Computed values

Ba3Co3O8 (C2/c) by r2SCAN+U => volume per atom 14.9 Å³ per atom
silver tetrachloropalladate (Cmce) by HSE06 => volume per atom 24.7 Å³ per atom [expt.: volume = 23.43 Å³/atom (diffraction)]
TiFeCoGe (F-43m) by r2SCAN => volume per atom 12.2 Å³ per atom
Cs2AgAlC6 (Pmm2) by r2SCAN => volume per atom 24.5 Å³ per atom
AgI (P-3m1) by r2SCAN+D4 => volume per atom 32.5 Å³ per atom [expt.: AgI (P6mm): volume = 34.45 Å³/atom (diffraction)]
MnSbF8 (P2_1) by r2SCAN+U+rVV10 => volume per atom 12.3 Å³ per atom
C14 LaOs2 by r2SCAN => volume per atom 19.2 Å³ per atom [expt.: LaOs2 (Fd-3m): volume = 19.29 Å³/atom (diffraction)]
(C2N4Cl2)(Cl2) (P-1) by rev-vdW-DF2 => volume per atom 18.9 Å³ per atom
ZrNiBeZn (F-43m) by r2SCAN+rVV10 => volume per atom 13.3 Å³ per atom
Rb2AuSn (Cmcm) by r2SCAN => volume per atom 39.9 Å³ per atom
KMnCrF6 (F-43m) by r2SCAN => volume per atom 14.3 Å³ per atom
RbKBr2F4 (P4/mmm) by r2SCAN => volume per atom 22.4 Å³ per atom
BaHgTl (P63/mmc) by r2SCAN => volume per atom 33.3 Å³ per atom
Li4Fe5(PO4)6 (P-1) by r2SCAN+U => volume per atom 11.5 Å³ per atom
SrCdBiH (P3m1) by r2SCAN => volume per atom 25.2 Å³ per atom
LuSn2NbO6 (R-3) by r2SCAN => volume per atom 14.1 Å³ per atom
LuAgSe2 (R-3m) by r2SCAN+rVV10 => volume per atom 22.9 Å³ per atom
EuGe (Pnma) by PBE => volume per atom 26.1 Å³ per atom
LiNbN2 (I41/amd) by r2SCAN => volume per atom 10.0 Å³ per atom
EuIrGaSn (C2/m) by LDA => volume per atom 20.2 Å³ per atom
ThMg2C2 (P-3m1) by r2SCAN => volume per atom 15.8 Å³ per atom
LuSeI (Pmmn) by r2SCAN => volume per atom 35.6 Å³ per atom
Cs2Co2O5 (Cmce) by r2SCAN+U => volume per atom 20.7 Å³ per atom
Tl2AgPdF6 (Fm-3m) by r2SCAN => volume per atom 16.3 Å³ per atom